cubic VMo3 in #225 | r²SCAN (remark: without LO-TO splitting) | top optical phonon: 282 cm-1
orthorhombic thallium gallium diselenide in #31 | LDA | volume: 23.7 Å³/atom; vs measured: TlGaSe2 (I4/mcm): volume = 26.01 Å³/atom (diffraction)
Na3PSe3S in R3m | r²SCAN | lowest optical phonon at the zone centre (negative if imaginary): 65.57 cm⁻¹ | mean electronic relative permittivity: 4.464 | long-wavelength refractive index (mean over directions): 2.113
cubic Mg3CdTe4 in #215 | r²SCAN | volume: 34.1 Å³/atom
rhombohedral Ba2CoGa in #160 | LDA (remark: doubtful) | mean Fermi velocity: 2.209 10⁵ m/s
orthorhombic In4AlPAs4 in #44, under uniaxial strain of +2% in the [100] direction | r2SCAN+D4 | volume: 26.7 Å³/atom
tetragonal Hf4RuCo in #97 | r²SCAN | lowest optical phonon at the zone centre (negative if imaginary): 70.21 cm⁻¹
orthorhombic Mg2Cd3S4Se in #44 | PET-MAD-S 1.6 (machine-learned potential) | shear modulus (Hill average): 17.48 GPa | Young's modulus (Hill average): 47.59 GPa | Poisson's ratio (Hill average): 0.361 | longitudinal speed of sound in a polycrystal: 4.510 km/s | transverse speed of sound in a polycrystal: 2.103 km/s | elastic Debye temperature: 241.4 K
tetragonal VCo3Al2 in #123, at the lattice parameters of VCo3Ga2 | HSEsol | calculated band gap: 0.00 eV
TaPd in P4/nmm, +3% biaxial strain in the (001) plane | PET-OMat-S (machine-learned potential) (remark: without LO-TO splitting) | top optical phonon: 176 cm-1
GaAlPSb in Pmc21, on the lattice of GaAlAsSb | r²SCAN (remark: without LO-TO splitting) | top optical phonon: 398 cm-1
wolframite-type NiMoO4 in P2/c | PBEsol+U (remark: not the ground state) | net moment: 0.33 μB/atom